First-principles data

As1 Mg4 P2 Rb1 (P4/mmm)
functional: PBEsol
computed minimum vertical band gap: 1.336 eV

Si5 Sn1 (I-4m2), +3% axial strain in the [001] direction
functional: PBEsol
remark: doubtful: the gap is so narrow that the bands may be crossed or inverted
computed minimum vertical band gap: 0.332 eV

ZrSn2S3Se3 (P3m1), on the lattice of ZrPt2S3Se3
functional: M06-SX
computed minimum vertical band gap: 1.865 eV

Ag1 Cu1 Rb2 Se4 Zn2 (C2/m)
functional: r2SCAN
computed minimum vertical band gap: 2.093 eV

InAl3Se4 (P63mc), at 1.5 GPa
functional: rVV10
computed minimum vertical band gap: 1.129 eV

GeSe2 (C222), on the lattice of SiSe2
functional: SCAN+rVV10
computed minimum vertical band gap: 0.410 eV
expt.: unstrained GeSe2 (P21/c): band gap = 2.5 eV (crystalline)

Cl2 F1 Lu1 (C2/c), under 4 GPa
functional: HSE06
computed minimum vertical band gap: 6.421 eV

Au1 I3 Rb4 (Cmmm)
functional: r²SCAN0
computed minimum vertical band gap: 4.783 eV

Al3 As4 In1 (P3m1)
functional: r2SCAN
computed minimum vertical band gap: 1.544 eV

Ba1 La2 Se5 Zn1 (I4/mcm)
functional: SG4
computed minimum vertical band gap: 0.749 eV

Cd4 S5 Sn1 (Imm2)
functional: DD-r²SCANH
computed minimum vertical band gap: 2.500 eV

WZ InP, uniaxial ε_[1-100] = +1.5%, ε⊥ = 0
functional: HSE06
computed minimum vertical band gap: 1.333 eV
expt.: InP (P63mc): band gap = 1.42 eV (nanostructure, 300 K, photoluminescence)

ZrS2 (P63mc), -4.5% biaxial strain in the (0001) plane, other dimensions held
functional: RS-DDH
computed minimum vertical band gap: 2.017 eV

1T-HfS2 (P-3m1), ε_biax = +0.5% in the (0001) plane
functional: B3PW91
computed minimum vertical band gap: 3.201 eV

Br2 Cl1 Lu1 (P1), lattice fixed to that of InBr2Cl
functional: DD-r²SCANH
computed minimum vertical band gap: 6.660 eV

Al2 Ga1 N4 Sc1 (Cmmm), -0.75% axial strain in the [100] direction
functional: optB88-vdW
computed minimum vertical band gap: 2.361 eV

Hg1 Mg3 Se3 Te1 (P3m1), ε_biax = -2.4% in the (11-20) plane
functional: B3LYP+SOC
computed minimum vertical band gap: 1.301 eV
E_strained − E_unstrained: 7.081 meV per atom
average of the two in-plane principal stresses (tension taken as positive): -1.566 GPa

S8 Ti1 Zr3 (R-3m), under 2 GPa
functional: r²SCAN+D3(BJ)
computed minimum vertical band gap: 0.496 eV

Mg1 Pb2 S1 Se2 (Cmc2_1)
functional: HISS
computed minimum vertical band gap: 1.942 eV
hole effective mass (harmonic mean over directions): 0.286 m_e

Ag1 In2 Li1 S4 (I-4), lattice fixed to that of LiAgGa2S4
functional: HSE06
computed minimum vertical band gap: 2.662 eV

La2GeMoO8 (I-4)
functional: revM06
computed minimum vertical band gap: 6.206 eV

As2 Ga7 P3 Sb2 (R3m)
functional: HSE06
computed minimum vertical band gap: 0.288 eV

Ga1 O1 P1 S3 (P1)
functional: HSE06
computed minimum vertical band gap: 4.258 eV

O4 Sn1 Te1 (P2_13)
functional: HSE06
computed minimum vertical band gap: 3.212 eV
hole effective mass (harmonic mean over directions): 2.147 m_e

Al1 In1 P2 (R3m)
functional: evGW0@r²SCAN
computed minimum vertical band gap: 2.411 eV
expt.: Al0.5In0.5P (alloy, F-43m): smallest direct gap = 2.61 eV (film, 6e+17 carriers per cm³, p-type cladding layer in laser structure, photoreflectance)

O3 P2 (R3m)
functional: HSEsol
computed minimum vertical band gap: 5.574 eV

Al4NP2As (Pmm2), +0.5% uniaxial strain along [001]
functional: HISS+SOC
computed minimum vertical band gap: 1.833 eV

S1 Se5 Zr3 (P3m1), +2% (0001) biaxial strain, out-of-plane dimension fixed
functional: DSH
computed minimum vertical band gap: 1.853 eV

Ag2 Cu1 S4 Sb1 (I-42m)
functional: HSE06
computed minimum vertical band gap: 0.950 eV

C2 Si1 Ti1 (P3m1), uniaxial ε_[0001] = -3%, ε⊥ = 0
functional: PBEsol
computed minimum vertical band gap: 1.041 eV

Ge2 N8 Si3 Sn1 (R-3m)
functional: HSE06
computed minimum vertical band gap: 3.445 eV

B1 N1 (Fmm2), under 0.5 GPa
functional: rev-vdW-DF2
computed minimum vertical band gap: 4.497 eV
expt.: B1 N1 (hexagonal (layered), P63/mmc): smallest direct gap = 6.42 eV (film, 300 K, photocurrent excitation spectroscopy)